Simulation summary

## RbY₃C₅N₁₀ (space group P2₁/m, No. 11)
r²SCAN results
crystallographic density D_x: 3.54 g/cm³
energy relative to the most stable decomposition products: 13 meV/atom
atomization energy per atom: 6.08 eV atom⁻¹

## W₃MnMgN₅ (space group P6₃mc, No. 186)
r²SCAN results
net spin moment: 0.0 μ_B/atom

## Sr₃Li₄Si₂N₆ (space group C2/m, No. 12)
r²SCAN results
crystallographic density D_x: 3.91 g/cm³
atomization energy per atom: 4.39 eV atom⁻¹

## ZnLi₂SiSe₄ (space group Pmn2₁, No. 31)
HSE06 results
calculated band-gap energy: 3.0 eV

## In₂SiS₃ (space group P1̄, No. 2), (11̄0) surface
r2SCAN+rVV10 results
specific surface energy: 0.2 J/m^2

## Al₂HgSiAs₄ (space group I4̄, No. 82)
r2SCAN+rVV10 results
crystallographic density D_x: 5.21 g/cm³
energy relative to the most stable decomposition products: 53 meV/atom
atomization energy per atom: 3.45 eV atom⁻¹

## NaAsTe (space group R3̄, No. 148)
r²SCAN results
bulk modulus K: 16 GPa

## V2CN (space group P63/mmc)
r²SCAN results
crystallographic density D_x: 6.02 g/cm³
energy relative to the most stable decomposition products: 67 meV/atom
atomization energy per atom: 6.35 eV atom⁻¹
total density of states (TDOS) at E_F: 0.46 per eV per atom

## V₇NbS₁₄ (space group P3̄, No. 147), (123̄1) surface
r²SCAN results
specific surface energy: 0.5 J/m^2

## ScTlO₃ (space group Ibca, No. 73), (111) surface
r²SCAN results
specific surface energy: 0.8 J/m^2

## CaGeN2 (space group I-42d)
PBEsol ΔSCF, scaled to measurement results
predicted lowest Ce³⁺ 4f → 5d excitation energy: 2.81 eV

## SnCaTe₂ (space group I4₁/amd, No. 141), (101) surface
r2SCAN+rVV10 results
specific surface energy: 0.5 J/m^2